Simulation summary

Ba2ZrTiO6 in P4mm by HSE03 → calculated band gap 3.62 eV; vs expt.: Ba2ZrTiO6 (alloy, Pm-3m): band gap 3.3 eV (diffuse reflectance)
B3 MgO by PBE0 → calculated band gap 5.92 eV; vs expt.: MgO (magnesia, Fm-3m): band gap 7.8 eV
half-Heusler NiHfSi by HSE03 → calculated band gap 0.77 eV
BiSbS₃ in No. 160, ultrathin sheet, thickness 1 layer by LDA → calculated band gap 0.77 eV
HfBaS₃(112̄0) surface in No. 156, 4.4 Å thick layer by PBE0@PBE → calculated band gap 4.63 eV
CdMg₂C₃N₆ in No. 12 by PBE0@PBE → calculated band gap 4.94 eV
cassiterite (SnO₂), (100) surface, 4.8 Å thick layer by HSE06 → calculated band gap 3.29 eV; vs expt.: bulk SnO2 (P42/mnm): band gap 3.5 eV (approximate)
Sb₂Te₃ in No. 166, ultrathin sheet, 3-layer slab by PBE+D3(BJ) → calculated band gap 0.27 eV; vs expt.: bulk Sb2Te3 (R-3m): band gap 0.3 eV (300 K)
Ga₃As₂Sb in No. 156 by LAK → calculated band gap 0.24 eV
Sr2MgB2O6 in C2/m by HSE06@PBE → calculated band gap 6.38 eV; vs expt.: optical gap 7.21 eV (single crystal, UV cut-off edge in transmission)
BiSb₃Te₆ in No. 6, ultrathin sheet, 2-layer slab by HSE06 → calculated band gap 0.65 eV; vs expt.: bulk BiSb3Te6 (alloy, R-3m): band gap 0.17 eV (FTIR absorption edge)
Sn3SiO8 in P2/m by HSE06@PBE → calculated band gap 2.89 eV
Pb₃S₂Se(112̄0) surface in No. 164, 8.4 Å thick layer by BLYP → calculated band gap 1.25 eV
SnTiS₂Se₂ in No. 12, ultrathin sheet, 2-layer slab by GGA-PBEsol → calculated band gap 0.00 eV
LiRbO(112̄0) surface in No. 194, 6.8 Å thick layer by HSE06@PBE → calculated band gap 2.25 eV
Pb2SeTe in P-1, (001) surface, 21.8 Å film by LDA → calculated band gap 0.50 eV; vs expt.: bulk PbSe0.5Te0.5 (alloy, Fm-3m): band gap 0.3 eV (300 K, optical gap)
cubic Na₃SbSe₄(001) surface, 14.8 Å thick layer by r²SCAN+D4 → calculated band gap 1.51 eV
PtTiSi₂, thin film exposing the (010) face, thickness: approx. 13 Å, indexing: ordered cell, substitution: Ni for outermost Pt by LDA → calculated band gap 0.00 eV
θ-Al₂O₃(100) surface in No. 12, 11.6 Å thick layer by GGA-PBE → calculated band gap 4.31 eV; vs expt.: bulk Al2O3 (θ, C2/m): band gap 7.4 eV
Janus PtSSe in P3m1 by GGA-PBE → calculated band gap 0.00 eV
ordered Ga₀.₇₅Al₀.₂₅As₀.₅P₀.₂₅Sb₀.₂₅ in No. 6 by GGA-PBEsol → calculated band gap 0.40 eV
PdCo(112̄0) surface in No. 166, 5.3 Å thick layer by GGA-PBEsol → calculated band gap 0.00 eV; vs expt.: bulk Pd0.5Co0.5 (alloy): band gap 0 eV (metallic, no gap)
SrTe, thin film exposing the (110) face, around 9 angstroms thick, outermost strontium swapped out for barium by HSE06 → calculated band gap 2.26 eV
Al₃GaIn₂P₆ in No. 157 by GGA-PBEsol → calculated band gap 1.45 eV